PBEsol gives tetragonal indium phosphide (I4/m, No. 87) (0.5 GPa) a V/N of 21.0 Å³ per atom. Experimentally, InP (F-43m) at ambient pressure has a volume of 25.41 Å³/atom (diffraction).
PBEsol predicts that cubic Ti6PtSn (Pm-3, No. 200) has a V/N of 16.3 Å³ per atom.
N12 predicts that tetragonal NbIrCo2 (P4/mmm, No. 123) (-0.8% (110) biaxial strain) has a V/N of 12.6 Å³ per atom.
MS-PBEl predicts that HfSe2 (Pbca) has a V/N of 22.7 Å³ per atom.
HISS predicts that orthorhombic aluminum monoselenide (Immm, No. 71) has a V/N of 19.8 Å³ per atom.
PBEsol predicts that paramontroseite vanadium dioxide (-2.4% (010) biaxial strain) has a V/N of 10.0 Å³ per atom. Measurements on unstrained VO2 (Pnma) find a volume of 11.21 Å³/atom (diffraction).
PBEsol+D3(BJ) predicts that monoclinic InAl4Sb4As (Cm, No. 8) has a V/N of 28.3 Å³ per atom.
PBEsol predicts that tetragonal HfSc2Au (P4/mmm, No. 123) has a V/N of 20.5 Å³ per atom.
GFN1-xTB (tight binding) predicts that zinc blende beryllium selenide (F-43m, No. 216) has a V/N of 17.0 Å³ per atom.
HSE06 predicts that tetragonal Sc3Ru2Zn (P4/mmm, No. 123) has a V/N of 17.3 Å³ per atom.
PBEsol gives monoclinic Ba4P2ClBr (P2/m, No. 10) a V/N of 35.0 Å³ per atom.
LDA predicts that tetragonal Ca2AuCu (P4/mmm, No. 123) has a V/N of 20.9 Å³ per atom.
PET-OMat-S (machine-learned potential) gives monoclinic Cs2Pb2BrCl5 (Cm, No. 8) a V/N of 36.6 Å³ per atom.
r2SCAN predicts that SrMg2Bi2 (I4/mmm) (-2% biaxial strain in the (001) plane) has a V/N of 30.1 Å³ per atom.
rMS-RPBEl predicts that tetragonal MgNiIn (I4mm, No. 107) has a V/N of 17.0 Å³ per atom.
PBEsol predicts that cubic SbAlO3 (Pm-3m, No. 221) has a V/N of 10.3 Å³ per atom.